Computed values

Ga₂In₄P₃Sb₃ (Cm), under biaxial strain of -1.6% in the (001) plane | LAK | mean atomic volume 28.9 A^3/atom
Cu₅Ca (F4̄3m) | PBE | mean atomic volume 14.9 A^3/atom
Zn₅CdS₆ (P3m1), pressure: 1.5 GPa | PBE+D3(BJ) | mean atomic volume 19.8 A^3/atom
phoenicochroite (Pb₂CrO₅), under uniaxial strain of -0.8% in the [100] direction | LDA | mean atomic volume 15.1 A^3/atom; vs measured: unstrained Pb2CrO5 (C2/m): volume = 16.27 Å³/atom (293 K, diffraction)
orthorhombic GeS (Pnma) | rev-vdW-DF2 | mean atomic volume 21.0 A^3/atom; vs measured: volume = 20.54 Å³/atom (diffraction)
SrBiSbO6 (P312), at 15 GPa | PBEsol | mean atomic volume 13.3 A^3/atom
Te (Pm-3m) | SCAN | mean atomic volume 31.4 A^3/atom; vs measured: Te (P3121): volume = 34.00 Å³/atom (diffraction)
BaPt5 (P6/mmm), +1% biaxial strain in the (11-20) plane | PET-MAD-S 1.6 (machine-learned potential) | mean atomic volume 19.5 A^3/atom
Ga4AlAsPSb3 (P1), P1 order with 80% unlike pairs | r2SCAN | mean atomic volume 25.7 A^3/atom
ZnCdTe₂ (I4/mcm) | PBE | mean atomic volume 26.9 A^3/atom
tantala (Pbam) | PET-OMat-S (machine-learned potential) | mean atomic volume 18.1 A^3/atom; vs measured: Ta2O5 (Pmmm): volume = 12.73 Å³/atom (diffraction)
GeMo₃C₃Sn (P3m1) | PBE | mean atomic volume 15.8 A^3/atom
ZrP2S6 (Fdd2), +1.2% biaxial strain in the (100) plane | PET-MAD-S 1.6 (machine-learned potential) | mean atomic volume 28.3 A^3/atom
Fe₂GeS₂Se (Pc) | PBEsol | mean atomic volume 14.1 A^3/atom
Cr2OSI2 (Pmm2), at 2 GPa | rev-vdW-DF2 | mean atomic volume 21.7 A^3/atom
AlGa₂N₃ (Immm), under uniaxial strain of -3% in the [100] direction | PET-MAD-S 1.6 (machine-learned potential) | mean atomic volume 8.8 A^3/atom
gold monoiodide (F4̄3m) | SevenNet-0+D3(BJ) (machine-learned potential) | mean atomic volume 32.9 A^3/atom; vs measured: AuI (P42/ncm): volume = 32.48 Å³/atom (diffraction)
PbVS₂ (P6₃/mmc) | PBEsol | mean atomic volume 19.5 A^3/atom
WTiO₅ (Pmn2₁), under biaxial strain of +1% in the (010) plane | PET-OMat-S (machine-learned potential) | mean atomic volume 13.8 A^3/atom
Pt₂SSe₃ (Cm), under biaxial strain of -1.6% in the (100) plane | LDA | mean atomic volume 18.8 A^3/atom
antifluorite rubidium monoxide | PBEsol | mean atomic volume 25.1 A^3/atom; vs measured: volume = 25.52 Å³/atom (diffraction)
lanthanum yttrium oxide (R3̄c) | SevenNet-0 (machine-learned potential) | mean atomic volume 15.8 A^3/atom
hexagonal boron nitride, under uniaxial strain of -1% in the [112̄0] direction | GFN1-xTB (tight binding) | mean atomic volume 9.1 A^3/atom; vs measured: unstrained BN (P63/mmc): volume = 9.04 Å³/atom (diffraction)
Co3NiSi8 (R-3m), -3% biaxial strain in the (0001) plane | GFN1-xTB (tight binding) | mean atomic volume 13.6 A^3/atom
magnesium metagermanate (Cm), under uniaxial strain of +1% in the [100] direction | PBEsol | mean atomic volume 10.9 A^3/atom; vs measured: unstrained MgGeO3 (C2/c): volume = 10.88 Å³/atom (293 K, diffraction)
Zr₂BiLiO₆ (Pmm2) | LDA | mean atomic volume 13.7 A^3/atom
Al5P2As2Sb (Imm2) | PBEsol | mean atomic volume 23.0 A^3/atom
rock-salt PbTe (Fm-3m) | MACE-MPA-0 (machine-learned potential) | mean atomic volume 35.4 A^3/atom; vs measured: volume = 29.18 Å³/atom (diffraction)
tin (Imma), under biaxial strain of -3% in the (001) plane | PBE | mean atomic volume 27.8 A^3/atom; vs measured: unstrained Sn (I41/amd): volume = 27.05 Å³/atom (diffraction)
Sn₂AsBr (Amm2) | LDA | mean atomic volume 25.5 A^3/atom
Hg₂Cd₄SeSTe₄ (C2) | PBEsol | mean atomic volume 31.8 A^3/atom
MoTiSTe₃ (P3m1), under uniaxial strain of -0.75% in the [0001] direction | rev-vdW-DF2 | mean atomic volume 24.3 A^3/atom